Crystal & Symmetry & Method & Remark & Result & lab value \\
\hline
rhombohedral GeS2 & R-3m & HSE06, with r²SCAN's spin-orbit correction & - & calculated photodiode band gap 1.40 eV & - \\
(001)-oriented tetragonal CDy2O surface & I4_1/amd & DFT-r2SCAN & - & work function 2.69 eV & - \\
monoclinic AlBBeO7Y2 & P2_1 & DFT-r2SCAN & - & density 4.44 g/cm3; decomposition energy (negative if stable) -1 meV per atom; cohesive energy Ec 6.90 eV per atom & - \\
tetragonal CuGaMg2Se4 & I-42m & DFT-r2SCAN & - & lattice thermal conductivity along the a axis at 300 K from the Boltzmann transport equation with r2SCAN 5.88 W m-1 K-1; κph(300 K) parallel to b from the Peierls–Boltzmann equation at the r²SCAN level 5.88 W m-1 K-1; phonon thermal conductivity along the c axis at 300 K from r2SCAN Boltzmann transport calculations 5.46 W m-1 K-1; phonon mean free path at 50% cumulative lattice thermal conductivity at 300 K (BTE, r2SCAN) 95.4 nm; isotope-pure κph at T = 300 K, averaged over directions (BTE, r2SCAN) 5.85 W m-1 K-1; r2SCAN BTE 4ph share of heat-carrying phonon scattering at T = 300 K 16.8 % & - \\
YCoGe & Pnma & DFT-r2SCAN & - & site magnetic moment (max.) 1.35 μB; Js 0.00 T; Fermi-level spin polarization magnitude 0.00 %; energy by which FM order is favored over the best competing order -67 meV per magnetic atom & - \\
orthorhombic BiCu3O6 & Cmmm & DFT-r2SCAN & - & shear modulus 61 GPa; Young's modulus 163 GPa & - \\
orthorhombic In2STe2 & Imm2 & DFT-HSE06 & - & calculated smallest direct gap 1.82 eV & - \\
cubic CaIn2O4 & Fd-3m & DFT-r2SCAN & - & density 5.55 g/cm3; decomposition energy (negative if stable) 16 meV per atom; cohesive energy Ec 4.85 eV per atom & - \\
ZrGeO4 & I41/a & r²SCAN with independent particles and HSE06's gap & - & Abbe number 46.0; difference in optical absorption threshold between polarizations 0.01 eV; IPA optical dielectric constant 4.12; theoretical maximum solar cell efficiency for a film 500 nm thick 0.0 %; α(589 nm) 0.00 per μm & - \\
cubic O4SiV2 & Fd-3m & Boltzmann equation in r²SCAN+U & without scattering by spins & κ_lat anisotropy ratio (max/min) at 300 K from BTE calculations using r2SCAN with a Hubbard U correction 1.00; κ_lat along the lowest-conductivity axis (T = 300 K, BTE, r²SCAN+U) 39.59 W m-1 K-1; mean phonon thermal conductivity κph at 300 K calculated using r2SCAN with a Hubbard U correction 39.6 W m-1 K-1 & - \\
cubic OTe3Zn4 & P-43m & DFT-HSE06 & - & ΔHf -0.63 eV per atom & - \\
wurtzite InP & P6_3mc & r²SCAN+rVV10 & - & lattice thermal conductivity along the a axis at 300 K from the Boltzmann transport equation with r2SCAN 58.58 W m-1 K-1; κph(300 K) parallel to b from the Peierls–Boltzmann equation at the r²SCAN level 58.58 W m-1 K-1; phonon thermal conductivity along the c axis at 300 K from r2SCAN Boltzmann transport calculations 60.48 W m-1 K-1; phonon mean free path at 50% cumulative lattice thermal conductivity at 300 K (BTE, r2SCAN) 573.0 nm; isotope-pure κph at T = 300 K, averaged over directions (BTE, r2SCAN) 59.60 W m-1 K-1; r2SCAN BTE 4ph share of heat-carrying phonon scattering at T = 300 K 32.2 % & InP (F-43m): thermal conductivity 68 W/(m K) (300 K, handbook value); InP (zincblende, F-43m): thermal conductivity 68 W/(m K) (298 K) \\
monoclinic Ag2GeTe3 & Cc & DFT-r2SCAN & - & calculated smallest direct gap 0.17 eV & - \\
trigonal Al2PrSi2 & P-3m1 & DFT-r2SCAN & - & electrical resistivity due to phonon scattering at 300 K in the direction of highest conductivity (r²SCAN plus any spin-orbit coupling correction) 13.03 uOhm cm & - \\
LuZn3GaO6 & R3m & Boltzmann equation in r²SCAN & - & off-diagonal fraction κOD/κL at 300 K (BTE, r2SCAN) 1.28 %; ratio of largest to smallest principal lattice thermal conductivity at 300 K from the phonon Boltzmann equation at the r²SCAN level 2.26; smallest principal value of the lattice thermal conductivity tensor at 300 K from the Boltzmann transport equation with r²SCAN 10.37 W m-1 K-1; r2SCAN BTE mode-averaged phonon linewidth normalized by frequency at 300 K 1.46 %; average lattice thermal conductivity at 300 K (r2SCAN) 19.0 W m-1 K-1 & - \\
ilmenite-type GeMgO3 & R-3 & an optimally tuned hybrid (PBE-based, with a spin-orbit correction) & - & calculated energy difference ΔEg between the smallest direct and fundamental band gaps using the optimally tuned (OT) hybrid 0.13 eV & - \\